First-principles data

* 2H-WSSe in P63mc: PBE+D3(BJ) mean atomic volume 18.5 Å³/atom
* NiPtCoFe in Cm: PET-OMat-S (machine-learned potential) mean atomic volume 12.5 Å³/atom
* vacancy-ordered double perovskite rubidium hexachlorozirconate: r²SCAN mean atomic volume 29.6 Å³/atom; vs measured: volume = 29.29 Å³/atom (diffraction)
* RuZrCa2O6 in I4/m: SevenNet-0 (machine-learned potential) mean atomic volume 12.7 Å³/atom
* SrBa2F6 in P-3m1: GGA-PBEsol mean atomic volume 18.2 Å³/atom
* AlGa2InP3As in Cm: GGA-PBE mean atomic volume 22.8 Å³/atom
* PbSnSTe in R3m: PET-OMat-S (machine-learned potential) mean atomic volume 30.0 Å³/atom
* Al4La in I4/mmm: GGA-PBE mean atomic volume 21.3 Å³/atom
* Ga2In6Te3Se5 in Pm: MACE-MPA-0+D3(BJ) (machine-learned potential) mean atomic volume 30.5 Å³/atom
* HgCdSe2 in P3m1: PET-OMat-S (machine-learned potential) mean atomic volume 30.4 Å³/atom
* MoW2C3 in Cm: GGA-PBEsol mean atomic volume 10.3 Å³/atom
* ZnIn2Te4 in C2: r²SCAN mean atomic volume 34.3 Å³/atom
* AlInSc2YN5 in Imm2: r²SCAN mean atomic volume 11.8 Å³/atom
* iridium diselenide (IrSe2) in C2/m: GGA-PBEsol mean atomic volume 19.0 Å³/atom; vs measured: IrSe2 (Pnma): volume = 19.35 Å³/atom (diffraction)
* Ge4S2TeSe in Pm: DFT-LDA mean atomic volume 21.8 Å³/atom
* Hf2CN in P4/mmm: GGA-PBE mean atomic volume 11.9 Å³/atom
* PbTaS2 in P-6m2: PET-OMat-S (machine-learned potential) mean atomic volume 22.3 Å³/atom
* calcite-type aluminum orthoborate: GGA-PBEsol mean atomic volume 8.0 Å³/atom; vs measured: volume = 7.91 Å³/atom (diffraction)
* bismuth niobate (BiNbO4) in I41/amd: LAK mean atomic volume 16.2 Å³/atom; vs measured: BiNbO4 (P-1): volume = 13.55 Å³/atom (diffraction)
* MoTiN in Imma: MACE-MPA-0 (machine-learned potential) mean atomic volume 12.2 Å³/atom
* fcc cobalt: EAM (force field) mean atomic volume 11.3 Å³/atom; vs measured: volume = 11.13 Å³/atom (diffraction)
* GeSb2Te4 in C2/m: GGA-PBE mean atomic volume 30.4 Å³/atom
* Al7Pt in Fmmm: r²SCAN mean atomic volume 15.4 Å³/atom
* AlGaP2 in P3m1: r²SCAN+D4 mean atomic volume 20.2 Å³/atom
* hexagonal diamond (carbon): GGA-PBEsol mean atomic volume 5.6 Å³/atom; vs measured: volume = 5.66 Å³/atom (diffraction)
* Rb2Se3 in Cmc21: GGA-PBEsol mean atomic volume 32.2 Å³/atom; vs measured: volume = 34.02 Å³/atom (diffraction)
* In2CO in P3m1: MACE-MPA-0 (machine-learned potential) mean atomic volume 16.8 Å³/atom
* B2 ruthenium aluminide in Pm-3m: GGA-PBEsol mean atomic volume 13.2 Å³/atom; vs measured: volume = 13.39 Å³/atom (diffraction)
* Ge7C in P-43m: rSCAN mean atomic volume 19.8 Å³/atom
* 1T-hafnium diselenide: DFT-LDA mean atomic volume 23.1 Å³/atom
* InGaSe2 in P4/mmm: PET-MAD-S 1.6 (machine-learned potential) mean atomic volume 23.0 Å³/atom
* LiNa3C2O6 in Cm: MACE-MPA-0 (machine-learned potential) mean atomic volume 12.4 Å³/atom